cobalt silicide CoSi (No. 62) | r2SCAN meta-GGA | shear modulus 135 GPa | Young's modulus 329 GPa
spinel CoFe2O4 (Fd-3m) | r2SCAN+U | shear modulus 71 GPa | Young's modulus 190 GPa
Ni-Ga compound NiGa (No. 191) | r2SCAN meta-GGA | shear modulus 82 GPa | Young's modulus 207 GPa
mercury selenide HgSe (No. 164) | r2SCAN+D4 | shear modulus 10 GPa | Young's modulus 28 GPa [expt.: HgSe (F-43m): shear modulus = 14.8 GPa (isotropic average of measured elastic constants)]